ordered Si0.25Ge0.75O2 in C2 was studied in revPBE, where its electron effective mass m* equals 0.54 m0.

Ti5VC6 in C2/m was studied in GGA-PBEsol, where its lowest optical phonon frequency at Γ (imaginary shown as negative) equals 241.2 cm^-1.

InGaBN3 in P63/m was studied in DFT-LDA, where its theoretical energy band gap equals 1.46 eV.

Within GGA-PBEsol, Sr2ZrRuO6 in I4/m is found to have a formation energy per atom of -2.67 eV/atom.

ordered Cd0.5Hg0.5S0.5Te0.5 in R3m was studied in Stillinger-Weber (force field), where its lowest optical phonon frequency at Γ (imaginary shown as negative) equals 55.75 cm^-1.

Within HSE06 hybrid DFT, the (10-10) wurtzite AlAs surface (film 10.4 angstroms in thickness) is found to have a theoretical lowest direct band-gap energy E_dir of 2.411 eV. In experiments on bulk AlAs (F-43m), the smallest direct gap is 3.13 eV (Γ point).

InAl4BN6 in Cm was studied in MACE-MPA-0 (machine-learned potential), where its volume per atom equals 10.6 Å³/atom.

ZrTaC2 in P4/mmm was studied in GGA-PBEsol, where its modulus of rigidity (Hill average) equals 208.7 GPa, its Young's modulus (Voigt–Reuss–Hill average) equals 504.7 GPa, its Poisson's ratio (Hill) equals 0.209, its polycrystalline longitudinal elastic wave velocity vl equals 7.356 km s⁻¹, its aggregate shear-wave velocity VS equals 4.462 km s⁻¹ and its θD from elastic constants equals 646.1 K.

the (001) BaSi surface in Cmcm (film 8.3 angstroms in thickness) was studied in GGA-PBE, where its mean nearest-neighbour (NN) spacing equals 2.887 angstrom, its film thickness (nucleus to nucleus) equals 6.829 angstrom and its smallest interatomic separation equals 2.389 angstrom.

The (010) surface of Ta2O5 in Cmmm (6.5 Å film) was studied in GGA-PBEsol, where its electron affinity equals 3.77 eV. Measurements on Ta2O5 (phase not stated) find an electron affinity of 3.3 eV.

Cd3Mg2ZnS4Se2 in P3m1 was studied in DFT-LDA, where its orientationally averaged effective hole mass (harmonic average) equals 0.343 m0 and its formation energy referenced to the P3m1 phases of Cd3Zn3S4Se2 and Cd3Mg3S4Se2 equals -0.146 meV/atom.

beta-Sn in I41/amd was studied in GGA-PBE, where its volume per atom equals 28.2 Å³/atom. In the lab, Sn (I41/amd) shows a volume of 27.05 Å³/atom (diffraction).

A sheet of W2SSe3 in P21/m (1 layer) was studied in PBE+D3(BJ) (remark: doubtful), where its IP equals 5.03 eV.

S substituting for Te in wurtzite MgTe in P63mc (1 in 18) was studied in HSE06@PBE, where its theoretical max. energy gap near EF equals 3.177 eV and its theoretical HOMO-LUMO gap equals 3.177 eV. As measured, undoped MgTe (β, wurtzite, P63mc) has a band gap of 3.49 eV (direct).

Within r2SCAN+SOC, As substituting for Ge (site 4 of 4) in Si3CGe2 in Cm (12.5% As) is found to have a density of electronic states g(E) within roughly 0.4 eV on either side of the Fermi level of 0.116 states/eV per atom.

Within GGA-PBE, CsCaBrCl2 in P4/mmm (remark: doubtful: the cell and its end members may not have kept one structure) is found to have a formation energy referenced to the Pm-3m phases of CsCaBr3 and CsCaCl3 of 2.536 meV/atom.

Within PET-OMAD-S+D3(BJ) (machine-learned potential), the (0001) ilmenite MgSnO3 surface (film 18.8 angstroms in thickness) is found to have a surface energy per unit area of 1.37 J m-2.

Within GGA-PBEsol, Au in I4/mmm is found to have a unit-cell edge length a of 3.472 angstrom, a lattice parameter c of 2.894 angstrom, a crystal density of 18.75 g/cc, a mean nearest-neighbour (NN) spacing of 2.850 angstrom and a smallest interatomic separation of 2.850 angstrom. Measurements on Au (fc cubic, Fm-3m) find a density of 19.3 g/cm³ (293 K).

Within GGA-PBEsol, TiRuV4W2O20 in Pm (remark: doubtful: it includes the strain energy of another functional's geometry) is found to have a formation energy referenced to the Pmn21 phases of RuV2WO10 and TiV2WO10 of -1.340 meV/atom.

the (100) NbAs surface in I41md (film 6.9 angstroms in thickness) was studied in rev-vdW-DF2 (remark: doubtful: it includes the strain energy of another functional's geometry), where its surface energy per unit area equals 2.45 J m-2.

Sn substituting for Sb (site 1 of 5) in Ga2Al3Sb5 in Cm (1 in 15) was studied in r2SCAN meta-GGA (remark: doubtful), where its substitution energy equals 0.91 eV.

the (11-20) PbSnSTe surface in R3m (film 8.6 angstroms in thickness) was studied in HSE06 hybrid DFT, where its electron affinity equals 3.47 eV.

Ge4Bi3SbTe10 in Pm was studied in MACE-MPA-0 (machine-learned potential), where its maximum phonon frequency at Γ (simulation cell) equals 157.9 cm^-1 and its formation energy referenced to the Cm phases of Ge2Sb2Te5 and Ge2Bi2Te5 equals 0.574 meV/atom.

Ca substituting for Ag in CsRbAgInBr6 in F-43m (1 in 4) was studied in MACE-MPA-0 (machine-learned potential), where its substitution energy equals -4.50 eV.

SrMn2O4 in C2/c was studied in r2SCAN meta-GGA, where its maximum local spin moment equals 3.121 μB.

ordered Mg0.5Hg0.5SiS3 in R3 was studied in MACE-MPA-0 (machine-learned potential), where its elastic stiffness coefficient c44 equals 15.73 GPa, its maximum phonon frequency at Γ (simulation cell) equals 419.5 cm^-1, its Poisson's ratio (Hill) equals 0.306, its polycrystalline longitudinal elastic wave velocity vl equals 5.120 km s⁻¹, its aggregate shear-wave velocity VS equals 2.706 km s⁻¹ and its θD from elastic constants equals 335.7 K.

A neutral In antisite on the Ga site (In_Ga) (site 2 of 2) in ordered In0.5Al0.5GaO3 in P1 (cell size N_atoms = 30) was studied in HSE06@PBE, where its theoretical max. energy gap near EF equals 3.528 eV and its theoretical HOMO-LUMO gap equals 3.528 eV.

Within r2SCAN meta-GGA, As substituting for Ge in diamond-cubic Ge in Fd-3m (1 in 32) is found to have a density of electronic states g(E) within roughly 0.4 eV on either side of the Fermi level of 0.178 states/eV per atom.

Within GGA-PBEsol, the (100) surface of TaWGe4 in Cmmm (7.1 Å film) is found to have a surface energy per unit area of 1.98 J m-2.

Within MACE-MPA-0 (machine-learned potential), Zr substituting for Hf (Zr_Hf) in HfMoCN in P3m1 (1 out of 9) is found to have a substitution energy of 0.22 eV.

ordered Al0.375Ga0.625As in Cm was studied in MACE-MPA-0 (machine-learned potential), where its volume per atom equals 23.5 Å³/atom.

A sheet of NbWS4 in Cm (2 layers) was studied in PBE+D3(BJ), where its mean nearest-neighbour (NN) spacing equals 2.419 angstrom, its height difference Δz between the highest and lowest atoms equals 9.075 angstrom and its average layer spacing d_avg equals 5.918 angstrom.